At the r²SCAN level, Cd$_3$O$_6$S (P-1, triclinic) shows an E$_{hull}$ of 0.0 meV/atom, a cohesive energy per atom of 3.75 eV per atom and a crystallographic density D$_x$ of 5.50 g/cm^3.

At the r²SCAN level, Mn$_3$Pt$_5$ (Cmmm, orthorhombic) shows a bulk resistivity times mean free path along the axis where the product is largest of 17.4 ×10⁻¹⁶ Ω m² and a transport spin polarization P$_t$ of 30 %.

According to r2SCAN+rVV10, CmBrCl2 (Pm) has a hole mass along the b-axis of 3.0 m₀, a hole effective mass at 9 degrees from the direction perpendicular to the ab plane of 5.1 m₀ and an effective hole mass along a direction 9° from the a axis of 7.7 m₀.

At the r²SCAN level, Sn2(PO4)2(SO4) (Cc) shows a m$_e$* of 0.56 m₀.

At the r²SCAN level, NiGe$_2$ (nickel digermanide) (C2/m, monoclinic) shows an electronic density of states at the Fermi level N(E$_F$) of 0.30 per eV per atom.

According to HSE, Ce3Pm2HoN6 (C2/m) (remark: 4f moments left out) has a largest sphere-integrated Ce moment magnitude of 0.80 μB.

According to r²SCAN, GaK$_3$O$_3$ (C2/m, monoclinic) has an electron m* at 13° relative to [101] of 0.42 m₀, a conduction-band effective mass along b of 0.44 m₀ and an electron m* at 7° relative to [10−1] of 0.49 m₀.

At the r²SCAN level, AlH$_6$KMg (P312, trigonal) shows a m$_e$* of 0.51 m₀.

According to r2SCAN+rVV10, C16H12Cl2HgN4O2 (P-1) has a V/N of 10.7 A^3/atom. In experiments on it, the volume is 11.27 Å³/atom (85 K, diffraction).

According to r²SCAN, NiRu$_2$Si (P4/mmm, tetragonal) has a nearest-neighbour Ru–Ni distance of 2.51 Å and a nearest-neighbour Ru–Si distance of 2.51 Å.

According to r²SCAN, GeSbV (P4/nmm, tetragonal) has a PDOS(E$_F$) of vanadium 3d orbitals per eV per atom of V of 0.68, a PDOS(E$_F$) of germanium 4s orbitals per eV per atom of Ge of 0.003, a PDOS(E$_F$) of germanium 4p orbitals per eV per atom of Ge of 0.027, a PDOS(E$_F$) of antimony 5s orbitals per eV per atom of Sb of 0.001 and a PDOS(E$_F$) of antimony 5p orbitals per eV per atom of Sb of 0.046.

According to r2SCAN+rVV10, C$_3$SY$_8$ (R-3m, rhombohedral) has a saturation magnetization of 0.087 T and a degree of spin polarisation at the Fermi energy of -4 %.